GaAl$_2$BN$_4$ (space group P3m1) was studied in DFT-r2SCAN, where its calculated smallest valence-to-conduction band gap at the same k-point equals 4.034 eV.
Within SevenNet-l3i5 (machine-learned potential), NiSn (space group Pm$\bar{3}$m) (lattice fixed to that of NiAl) is found to have a G$_H$ of 66.70 GPa, a Young's modulus (Voigt–Reuss–Hill average) of 190.5 GPa, a C11 of 494.4 GPa, a C12 of 413.7 GPa, a C44 of 93.41 GPa and a Poisson's ratio from the Hill-averaged bulk and shear moduli of 0.428.
ordered PtCd$_{0.5}$Zn$_{0.5}$ (space group P4/mmm) was studied in DFT-PBEsol, where its unit-cell edge length a equals 2.902 Å, its unit-cell edge length c equals 7.245 Å, its ρ equals 15.46 g cm⁻³ and its mean nearest-neighbor separation equals 2.682 Å. Experiment gives PtCd0.5Zn0.5 (P4/mmm) a = 2.9, c = 7.24 Å (Guinier powder diffraction).
Within optB88-vdW, Li2TaNbO6 (space group R3) is found to have a volume of 11 A^3/atom.
Within DFT-PBEsol, LuAuSn (space group P63mc) (at 1.5 GPa) is found to have a dilatation ΔV/V of -1.612 %.
Within HSEsol, a two-dimensional (2D) nanosheet of GeSb$_2$Se$_4$ is found to have a calculated band gap E$_g$ of 0.2 eV.
Within MACE-MPA-0 (machine-learned potential), RuNiSi4 (space group R-3m) (at 7.5 GPa) is found to have a volume of 14 A^3/atom.
B2 FeCo was studied in DFT-PBE, where its density of electronic states g(E) within roughly 0.2 eV on either side of the Fermi level equals 0.592 states/eV per atom, its average Fermi velocity equals 4.477 10⁵ m/s, its spin polarization around the Fermi energy equals -49.38 % and its maximum spin magnetic moment on a single atom equals 2.821 μ_B. In the lab, FeCo (Pm-3m) shows an ordered moment of 2.8 μB (for Fe, ordered alloy, approximate, neutron diffraction and magnetization).
NbTi$_3$O$_8$ (space group Pmm2) was studied in MACE-MPA-0 (machine-learned potential), where its heat of formation equals -3.1 eV/atom.
Within PET-OMAD-S (machine-learned potential), ordered InP$_{0.75}$As$_{0.25}$ (space group Cm) (remark: without LO-TO splitting) is found to have a maximum zone-center phonon frequency (no LO-TO splitting) of 328 1/cm.
Li$_4$AuCuSb$_2$ (space group R3m) was studied in rev-vdW-DF2 (remark: doubtful: it includes the strain energy of another functional's geometry), where its heat of formation equals -0.5 eV/atom.
CsCl-type TiRu (at 6 GPa) was studied in DFT-PBEsol, where its unit-cell edge length a equals 3.020 Å, its ρ equals 8.980 g cm⁻³, its mean nearest-neighbor separation equals 2.615 Å, its smallest first-neighbour distance of ruthenium equals 2.615 Å, its largest Ru–ligand distance in the first coordination shell equals 2.615 Å and its dilatation ΔV/V equals -2.413 %. In the lab, TiRu (B2, Pm-3m) at ambient pressure shows a = 3.07 Å.
Hg3SSeTe (space group P3m1) was studied in Stillinger-Weber (force field), where its G$_H$ equals 16.71 GPa, its Young's modulus (Voigt–Reuss–Hill average) equals 45.17 GPa, its C11 equals 70.99 GPa, its C12 equals 39.95 GPa, its C13 equals 38.19 GPa and its C33 equals 82.31 GPa.
Within DFT-PBEsol, LaYAl$_2$O$_6$ (space group Imm2) is found to have a volume of 11 A^3/atom.
Within MACE-MPA-0 (machine-learned potential), ZrPCl (space group P$\bar{4}$m2) (remark: without LO-TO splitting) is found to have a maximum zone-center phonon frequency (no LO-TO splitting) of 349 1/cm.
Within DFT-PBEsol, VW$_3$CN$_3$ (space group P3m1) (shear strain of +2.25% between the [11$\bar{2}$0] and [1$\bar{1}$00] directions) is found to have a calculated band gap E$_g$ of 0.0 eV.
B4 magnesium monoxide (+2.4% uniaxial deformation along [0001], cell otherwise fixed) was studied in rigid-ion Morse (force field) (remark: without LO-TO splitting), where its maximum zone-center phonon frequency (no LO-TO splitting) equals 601 1/cm. Experiment gives unstrained MgO (rocksalt, Fm-3m) a highest zone-centre phonon of 396.5 cm⁻¹ (single crystal, 295 K, infrared reflectance).
RbNaBeF4 (space group P63) (on the lattice of KNaBeF4) was studied in HSE06@PBE, where its calculated band gap E$_g$ equals 8.6 eV.
defect chalcopyrite mercury gallium sulfide (uniaxial strain ε = +1% along [001]) was studied in DFT-PBEsol, where its volume equals 22 A^3/atom. Experimentally, unstrained HgGa2S4 (I-4) has a volume of 22.21 Å³/atom (diffraction).
cubic barium metatitanate (shear strain of +0.75% between the [110] and [001] directions) was studied in DFT-PBE, where its calculated smallest valence-to-conduction band gap at the same k-point equals 1.891 eV. In the lab, unstrained BaTiO3 (Pm-3m) shows a band gap of 3.41 eV (thermal gap from high-temperature equilibrium conductivity (above 600 C), conductivity minimum vs PO2).
CsGeI$_2$Br (space group Pmmm) (biaxial ε$_∥$ = +2%, (001) plane) was studied in DFT-PBEsol, where its wavenumber of the lowest-lying optical phonon at the Brillouin zone centre (negative if imaginary) equals -93.49 1/cm.
ordered Sn$_{0.2}$Si$_{0.8}$C (space group P3m1) (uniaxial strain ε = -1% along [0001]) was studied in DFT-PBE, where its ΔE vs. the undeformed cell equals 1.705 meV per atom and its uniaxial stress (tension positive) equals -4.638 GPa.
Within PET-OMAD-S (machine-learned potential), ordered CdSe$_{0.25}$Te$_{0.75}$ (space group C2/m) is found to have a heat of formation of -0.3 eV/atom.
Within SevenNet-l3i5 (machine-learned potential), TiNbGa2 (space group Pmmm) (-2.25% biaxial strain in the (001) plane) is found to have a volume of 16 A^3/atom.